{"formula": "hexagonal Cs1 K1 S1", "sg": "P6_3/mmc", "xc": "LMBJ", "electron band mass [mₑ]": 0.41}
{"formula": "trigonal Ag2 Ga2 La1 Sr1", "sg": "P-3m1", "case": "uniaxially strained by +1.2% along [11-20]", "xc": "r2SCAN+D3(BJ)-ATM", "volume [Å³/atom]": 24.7}
{"formula": "monoclinic S1 Se2 Sn3", "sg": "C2/m", "xc": "PET-OMat-S (machine-learned potential)", "remark": "without LO-TO splitting", "top zone-centre optical mode [1/cm]": 190}
{"formula": "tetragonal Mo1 Ni4", "sg": "I4/m", "xc": "PBEsol", "volume [Å³/atom]": 11.2, "experiment": "volume 11.66 Å³/atom (diffraction)"}
{"formula": "orthorhombic N2 Ti1 W1", "sg": "Pmm2", "xc": "r2SCAN", "E_form [eV per atom]": -1.20}
{"formula": "hexagonal N1 Sn2 Zn1", "sg": "P6_3/mmc", "xc": "vdW-DF-cx", "volume [Å³/atom]": 18.0}
{"formula": "Ba2OsBiO6", "sg": "R-3", "case": "+0.75% uniaxial strain along [1-100]", "xc": "rev-vdW-DF2", "remark": "not the ground state", "largest local spin magnetic moment μ_spin [Bohr magnetons]": 1.989}
{"formula": "rhombohedral Hf1 Na2 O6 W1", "sg": "R-3", "xc": "vdW-DF3-opt2", "computed Eg^dir [eV]": 2.511}
{"formula": "Sc3As2", "sg": "R-3m", "xc": "HISS", "lowest optical phonon frequency at Γ (imaginary shown as negative) [1/cm]": 103.4}
{"formula": "cubic nickel disilicide", "sg": "Fm-3m", "case": "ε_biax = +1% in the (001) plane", "xc": "r2SCAN", "(ρλ)_ab [10⁻¹⁶ Ω m²]": 13.78, "c-axis resistivity–mean free path product [10⁻¹⁶ Ω m²]": 14.67, "strain energy Es [meV atom⁻¹]": 1.244, "average of the two in-plane principal stresses (tension taken as positive) [GPa]": 1.631}
{"formula": "RuPb2", "sg": "I4/mcm", "case": "at 3 GPa", "xc": "PBEsol", "remark": "without LO-TO splitting", "top zone-centre optical mode [1/cm]": 194}
{"formula": "tetragonal Ag1 As2 Ga3 Se2", "sg": "P-4m2", "xc": "r2SCAN", "remark": "without LO-TO splitting", "top zone-centre optical mode [1/cm]": 278}